Formula; Symmetry; Functional; Average volume per atom [Å^3/atom]; expt.
AlTaO₄; No. 5; PBE; 12; AlTaO4 (C2/m): volume 11.73 Å³/atom (diffraction)